Simulation summary

* RbSb (P2$_{1}$2$_{1}$2$_{1}$, No. 19): r²SCAN+rVV10 modulus of elasticity in shear 6 GPa, Young's modulus (Y) 15.9 GPa
* Ni$_{7}$Co (P4/mmm, No. 123): DFT (PBE) largest local moment 1.81 Bohr magnetons, magnetization 0.83 T, spin polarization ratio at the Fermi energy (absolute value) 77 %, E(lowest non-FM order) − E(FM) 66 meV per magnetic atom
* Al$_{2}$CuPN$_{4}$ (P$\bar{4}$2m, No. 111): r²SCANh cell volume per atom 10 Å³ per atom
* IrOs$_{3}$ (P6$_{3}$/mmc, No. 194): DFT (PBE) magnetization M 0.0 μ_B/atom
* LiSi2BO6 (C2/c): r²SCAN+rVV10 cell volume per atom 11 Å³ per atom; vs lab value: LiSi2BO6 (P21): volume = 11.12 Å³/atom (diffraction)
* Fe$_{3}$Co$_{6}$Ge$_{3}$O$_{16}$ (Cm, No. 8): r²SCAN+U (remark: the magnetic order is undecided) largest local moment 3.92 Bohr magnetons, magnetization 1.03 T, E(lowest non-FM order) − E(FM) -27 meV per magnetic atom
* NiTaB (Cmcm, No. 63): DFT (r2SCAN) density ρ 12.63 g cm⁻³, signed distance to the hull of all other phases (positive above) 31 meV/atom, atomization energy per atom 6.91 eV/atom, total density of states (TDOS) at E$_{F}$ 0.33 per eV per atom
* UNI2 (Immm): r²SCAN+rVV10 density ρ 6.48 g cm⁻³, atomization energy per atom 4.57 eV/atom